Calculated properties

ZrSi5Ge6 [Pmm2] was studied in PBEsol, where its calculated VBM–CBM gap equals 0.00 eV. AuCu3-type YIn3 [Pm-3m] was studied in PET-MAD-S 1.6 (machine-learned potential), where its atomic volume equals 24.5 Å³ per atom. When it is measured, the volume is 24.33 Å³/atom (diffraction). Within revPBE, Sc2AgTiN4 [P-6m2] is found to have an atomic volume of 13.5 Å³ per atom. ordered Ga0.25Al0.75N [P-43m] (ε_biax = -1% in the (001) plane) was studied in MACE-MPA-0 (machine-learned potential), where its strain energy per atom equals 1.887 meV per atom and its average in-plane stress (tensile positive) equals -2.813 GPa. ordered Sn0.125Si0.875 [P-43m] was studied in PBE, where its atomic volume equals 22.1 Å³ per atom. MgHgSeTe [P3m1] (on the lattice of CdHgSeTe) was studied in PBEsol, where its lowest zone-centre optic mode frequency (negative when imaginary) equals 28.08 1/cm. mixed-valence perovskite CsAuI3 (ε_biax = -2.4% in the (100) plane) was studied in MACE-MPA-0+D3(BJ) (machine-learned potential), where its strain energy per atom equals 3.572 meV per atom and its average in-plane stress (tensile positive) equals -0.604 GPa. A sheet of CdPbO2 was studied in PBE, where its CBM effective mass equals 0.67 m_0. ordered Hf0.5Zr0.5O2 [P-4m2] (ε_biax = +1.5% in the (001) plane) was studied in PBE, where its calculated direct band gap equals 4.096 eV. W3ReS4Te4 [Pm] was studied in r2SCAN+D3(BJ), where its DOS near EF (about ±0.4 eV) equals 0.308 states/eV per atom. Within PET-MAD-S 1.6 (machine-learned potential), InAlSb2 [P-4m2] (-0.5% uniaxial strain along [100]) is found to have a lowest zone-centre optic mode frequency (negative when imaginary) of 48.19 1/cm. h-BN-type magnesium monoxide was studied in PBE (remark: doubtful: it includes the strain energy of another functional's geometry), where its total energy with respect to the NaCl-type structure equals 35.44 meV per atom.